DFT results

With LDA, we obtain for pyrite-type RhSe$_2$ in Pa$\bar{3}$, no. 205 a cell volume per atom of 17.5 A^3/atom. As measured, it has a volume of 17.84 Å³/atom (diffraction). With vdW-DF2, we obtain for delta-Er2S3 in P21/m a cell volume per atom of 24.8 A^3/atom. Experiment gives it a volume of 22.95 Å³/atom (diffraction). Calculations on rock-salt BaO in Fm-3m with r²SCAN (remark: of the electrons alone, at long wavelengths) yield a refractive index (RI) of 1.97 and a Δn of 0.000. Measurements on it find a refractive index of 1.958 (halite type, at 589 nm). With PBE+U, we obtain for Cs$_2$KMnF$_6$ in Fm$\bar{3}$m, no. 225 a cell volume per atom of 19.6 A^3/atom.